Computed values

1. molybdenum mononitride (P6$_3$/mmc): r2SCAN average volume per atom 10 Å3/atom; vs expt.: MoN (P63mc): volume = 10.01 Å³/atom (diffraction)
2. La$_4$ZrN$_4$ (C2/m): r2SCAN bulk modulus B$_0$ 71 GPa